Calculations on Sr2CoZnO2S2 in P3m1 with BEEF-vdW yield a net magnetization of 0.38 μB per atom.
With DFT-HSE06, we obtain for TaNbC₂ in No. 187 (at 10 GPa) a calculated bandgap energy of 0.00 eV.
In the lab, SbSeI (Pnma) shows a volume of 31.15 Å³/atom (diffraction). Calculations on antimony selenoiodide in No. 186 with r2SCAN+D4 yield a V/N of 33.2 Å^3/atom.
With sX-LDA, we obtain for cesium fluorosilicate in No. 225 (-1% biaxial strain in the (111) plane) a calculated bandgap energy of 9.35 eV.
With DFT-PBEsol, we obtain for rutile-type zinc difluoride a lowest q = 0 optical phonon frequency ν_opt (minus sign if imaginary) of 61.54 1/cm.
Calculations on Ba₂ZrS₂Te₂ in No. 139 (-1.5% uniaxial strain along [001]) with DFT-HSE06 yield a calculated bandgap energy of 0.58 eV.
Calculations on SrCaPd₂Al₄Si₂ in No. 5 (+2.4% biaxial strain in the (100) plane) with DFT-PBEsol (remark: doubtful) yield an E_strained − E_unstrained of 9.665 meV/atom.
Calculations on C₁₄H₁₈Au₂Cl₄N₂ in No. 12 (+0.75% biaxial strain in the (001) plane) with r2SCAN+D3(BJ) yield a calculated bandgap energy of 1.56 eV.